Simulation summary

Ba3HfTi2O9 in Pmm2 (-0.8% uniaxial strain along [010]) was studied in GGA-PBE, where its cell volume per atom equals 13.8 Å^3/atom. Within r²SCAN, Na2InSn in F-43m is found to have a cell volume per atom of 26.1 Å^3/atom. Si5 Sn1 in Imm2 was studied in PET-OMAD-S (machine-learned potential), where its cell volume per atom equals 22.0 Å^3/atom. Within SCAN, Li1 Pd1 Zn2 in Fm-3m (at 5 GPa) is found to have a cell volume per atom of 12.9 Å^3/atom. Within GGA-PBE, alpha-BiBO in C2 is found to have a cell volume per atom of 12.4 Å^3/atom. When it is measured, the volume is 11.13 Å³/atom (diffraction). Within PET-OMat-S (machine-learned potential), Ag5 Sr2 Zn5 in P6mm (+1.5% biaxial strain in the (0001) plane) is found to have a cell volume per atom of 21.2 Å^3/atom. Within MACE-MPA-0 (machine-learned potential), Mo1 O6 W1 in P4mm (+1% biaxial strain in the (001) plane) is found to have a cell volume per atom of 14.7 Å^3/atom. Hf2ZrTiO8 in P-4m2 (at 6 GPa) was studied in PET-MAD-S 1.6 (machine-learned potential), where its cell volume per atom equals 10.5 Å^3/atom.